Simulation summary

crystal & space group & case & method & remark & result & observed \\
\hline
MoOCl$_4$ & I4 & - & a switching path (energies and Berry phases in r2SCAN+D4) & - & intrinsic coercive field 15.9 MV/cm & - \\
Li2NiN & P6/mmm & - & r2SCAN+rVV10 & the magnetic order is undecided & site magnetic moment (max.) 0.07 μB; saturation magnetisation μ_0M_s 0.02 T; Fermi-level spin polarization magnitude 4 %; energy advantage of parallel spin alignment over the best alternative arrangement 0.2 meV per magnetic atom & - \\
YRuGe & P4/nmm & - & r2SCAN & - & mean atomic volume 19.8 A^3/atom & - \\
Ni2Si5P7 & C2 & - & r2SCAN & - & site magnetic moment (max.) 0.29 μB; saturation magnetisation μ_0M_s 0.00 T; energy advantage of parallel spin alignment over the best alternative arrangement -10 meV per magnetic atom & - \\
TlKSe & Pnma & - & r2SCAN, averaged at 300 K & - & average hole effective mass 0.48 m_e & - \\
PbCN$_2$ & C2/m & - & r2SCAN & - & formation enthalpy 0.06 eV per atom & - \\
Ni$_3$MnN & Pm$\bar{3}$m & - & r2SCAN & - & calculated band-gap energy 0.00 eV & - \\
irarsite (IrAsS) & P213 & temperature: 300 & r2SCAN & - & four-phonon contribution to the total scattering rate of heat-carrying phonons at 300 K (BTE, r2SCAN) 2 %; Λ$_{50}$ at 300 K (phonon BTE, r2SCAN) 205.4 nm & - \\
anatase-type ZrO$_2$ & - & - & r2SCAN+rVV10 & - & net spin moment 0.00 μ_B/atom & - \\
Ti$_3$B$_4$Sb & P$\bar{6}$m2 & - & phonons alone in PBEsol, at 300 K & - & electron mean free path at 300 K 10.0 nm & - \\
CdBrF & R$\bar{3}$m & - & HSE06 & - & calculated minimum vertical gap between the valence and conduction bands 3.73 eV & - \\
Pb$_5$Li$_8$ & I4/mmm & - & r2SCAN & - & RMS Fermi velocity v$_F$,rms 11.02 10⁵ m/s; intermediate-to-minimum plasma frequency ratio 5.1 & - \\
Cd$_2$Ca & Fd$\bar{3}$m & - & r2SCAN & - & net spin moment 0.00 μ_B/atom & - \\
WO3 & Pm & - & r2SCAN+U & - & formation enthalpy -2.19 eV per atom & WO3 (P21/c): formation enthalpy -201.45 kcal/mol, or -2.1839 eV/atom (298 K, yellow form) \\
Cu$_5$Ca & P6/mmm & - & r2SCAN & - & mass per unit volume 6.72 g/cm³; cohesion energy 3.71 eV per atom; density of states at the Fermi energy 0.38 per eV per atom & - \\
ZnCdOF$_2$ & C2 & - & HSE06 & - & calculated band-gap energy 2.25 eV & - \\
YLiSb$_2$ & P4/nmm & - & r2SCAN+rVV10 & - & mean atomic volume 24.2 A^3/atom & - \\
MoCaBa$_3$O$_7$ & P2$_1$/m & - & HSE06 & - & calculated minimum vertical gap between the valence and conduction bands 3.11 eV & - \\
HgI & R3m & - & HSE06+D3 & - & calculated band-gap energy 1.70 eV & HgI (I4/mmm): band gap 2.37 eV (at 300 K, by optical absorption, on a single crystal) \\
PbGeTa$_2$S$_4$ & P$\bar{3}$m1 & - & r2SCAN & - & mean atomic volume 20.8 A^3/atom & - \\
NbTa$_2$ & Cmme & - & PBEsol & - & ω$_{log}$ 12.9 meV; London penetration depth λ$_L$ in the clean limit 34 nm; coherence length ξ of the defect-free superconductor 36 nm; spread of SC gap Δ(k) over the FS 23 %; twice the first moment of the Eliashberg function α²F(ω) 243 meV² & - \\
GaCu$_2$Sr & R$\bar{3}$m & wavelength: 633, thickness: 10 & PBEsol, from the optical spectrum & - & Drude plasma frequency 5.83 eV & - \\
NaLiI2 & Pna21 & - & r2SCAN+rVV10 & - & mass per unit volume 3.17 g/cm³; E$_{compound}$ − E$_{competing}$ phases 57 meV/atom; cohesion energy 2.78 eV per atom & - \\
VMnCs$_2$Br$_6$ & Fm$\bar{3}$m & - & HSE06 & - & formation enthalpy -1.63 eV per atom & - \\